DFT results

1. AlB2-type HfB2 in P6/mmm, No. 191: DFT (r2SCAN) average DOS within approximately ±0.4 eV of the Fermi level 0.097 states/eV per atom, Drude plasma energy ħω_p averaged over directions 4.829 eV, Drude ħω_p (ab-plane component) 4.909 eV, Drude ħω_p (c-axis component) 4.665 eV, ρ0λ averaged over transport directions 21.72 10⁻¹⁶ Ω m², basal-plane resistivity scaling figure of merit (ρ0λ) 21.04 10⁻¹⁶ Ω m²
2. Cu2Al3 in I4/mmm: PET-OMat-S (machine-learned potential) formation energy per atom -0.1 eV atom⁻¹
3. Rb2Li2PbO4 in C2/m, No. 12: DFT (PBEsol) (remark: without LO-TO splitting) ω_max(Γ) 576 cm^-1
4. Mg2Sc2Zr in I4/mmm, No. 139: r2SCAN+SOC V/N 23 Å^3/atom
5. BaPbZnO2Br2 in Cm: r2SCAN+rVV10 formation energy per atom -2.0 eV atom⁻¹
6. LiLuAg in P-62m, No. 189: SevenNet-l3i5 (machine-learned potential) (remark: doubtful: it relaxed to a cell whose proportions differ from the given one's by over 8%) V/N 21 Å^3/atom
7. ZnTiN2 in I-42d, No. 122, applied [001]–[100] shear of +1.12%: hybrid DFT (HSE06) computed electronic band gap 2.7 eV
8. In3GaN2Sb2 in C2/m, No. 12: hybrid DFT (HSE06) formation energy per atom 0.5 eV atom⁻¹
9. Ca4SeTe3 in Cmmm, No. 65, +3% [010] uniaxial strain: DFT (r2SCAN) total (electronic + ionic) dielectric constant 13
10. ZrNbTiN3 in P6322, No. 182: DFT (LDA) average DOS within approximately ±0.4 eV of the Fermi level 0.532 states/eV per atom
11. SiSe2F5 in C2/m, No. 12, applied [100]–[010] shear of +2.25%: HSE06+D3(BJ) (remark: without LO-TO splitting) ω_max(Γ) 836 cm^-1
12. Pd2Ag2Ga in Fmmm, No. 69: DFT (PBEsol) V/N 15 Å^3/atom
13. BaSrCuAs2 in Cmc21, No. 36, applied [001]–[010] shear of +1.5%: DFT (r2SCAN) (remark: doubtful: it relaxed to a cell whose proportions differ from the given one's by over 8%; without LO-TO splitting) ω_max(Γ) 221 cm^-1
14. Al5P4As in I-4m2, No. 119: DFT (r2SCAN) density ρ 2.639 g cm⁻³, average nearest-neighbour interatomic distance 2.384 Å, lattice constant a 3.902 Å, c-axis lattice parameter 27.58 Å, average of the 4 shortest interatomic distances from the Al site 2.389 Å
15. HfZrSe2Te2 in P-3m1, No. 164, under biaxial strain of +1% in the (0001) plane: vdW-DF3-opt1 V/N 27 Å^3/atom
16. Cd2GaBiO6 in R3, No. 146: hybrid DFT (HSE06) density ρ 8.217 g cm⁻³, average nearest-neighbour interatomic distance 2.052 Å, lattice constant a 5.489 Å, c-axis lattice parameter 13.93 Å, average of the 6 shortest interatomic distances from the Ga site 2.013 Å
17. Ta4Au in Fmmm, No. 69, under biaxial strain of -3% in the (010) plane: DFT (r2SCAN) (remark: without LO-TO splitting) ω_max(Γ) 189 cm^-1
18. MgZn5O6 in P31m, No. 157: DFT (r2SCAN) V/N 12 Å^3/atom
19. Au2ZnSnSeTe3 in Cm, No. 8: MACE-MPA-0 (machine-learned potential) (remark: without LO-TO splitting) ω_max(Γ) 162 cm^-1
20. Sr2Ca2IBr7 in Cm: r2SCAN+D3(BJ) V/N 36 Å^3/atom
21. BaZnAl3 in I4mm: DFT (LDA) average DOS within approximately ±0.2 eV of the Fermi level 0.339 states/eV per atom
22. Ti2VRh in P4/mmm, No. 123: optPBE-vdW lowest optical-branch frequency at the BZ center (negative for an imaginary mode) 152.7 cm^-1
23. γ-Ge3N4, -1.5% [111] uniaxial strain: DFT (r2SCAN) (remark: without LO-TO splitting) ω_max(Γ) 869 cm^-1; vs expt.: unstrained Ge3N4 (Fd-3m): highest zone-centre phonon 856 cm⁻¹ (powder, Raman spectroscopy)
24. AlBN2 in P3m1, No. 156, at a pressure of 5 GPa: DFT (r2SCAN) lattice constant a 2.838 Å, c-axis lattice parameter 4.625 Å, density ρ 3.387 g cm⁻³, average nearest-neighbour interatomic distance 1.633 Å, shortest center-to-vertex distance in the N coordination polyhedron 1.512 Å, longest N–X distance (X = first-shell neighbor) 1.871 Å
25. PdB3 in P-6m2, No. 187: DFT (PBEsol) e-ph resistivity at 300 K (I ∥ ab) 34.75 μΩ-cm, ρph(300 K) along c 8.453 μΩ-cm, EPC constant λ 0.691, electronic mean free path ℓ at 300 K 5.578 nm
26. RbLiSe in P4/nmm, No. 129: PET-OMat-S+D3(BJ) (machine-learned potential) formation energy per atom -1.2 eV atom⁻¹
27. In3GaAl3As7 in R3m, No. 160, lattice fixed to that of In3GaAl3Sb7: DFT (r2SCAN) average nearest-neighbour interatomic distance 2.688 Å, average of the 4 shortest interatomic distances from the As site 2.744 Å
28. Ga5AlP2As4 in R3, No. 146, uniaxial [1-100] strain of +3.6%, laterally clamped: DFT (PBEsol) energy relative to the unstrained structure 11.52 meV atom⁻¹, σ (uniaxial, tension positive) 4.546 GPa
29. Rh2PdZn3 in P4/mmm, No. 123, +1% (100) biaxial strain, out-of-plane dimension fixed: hybrid DFT (HSE06) average DOS within approximately ±0.2 eV of the Fermi level 0.296 states/eV per atom, energy relative to the unstrained structure 3.115 meV atom⁻¹, avg. in-plane stress (+ = tension) 3.527 GPa
30. TiAl3-type VPd3, under biaxial strain of +2% in the (001) plane: optB88-vdW magnetic moment per atom 0.2 μ_B/atom
31. MoNi2Al in P4/mmm: DFT (PBEsol) V/N 12 Å^3/atom
32. Cs2SiP2 in Ibam, No. 72: DFT (PBEsol) average high-frequency dielectric constant 5.854, long-wavelength index of refraction (isotropic average) 2.420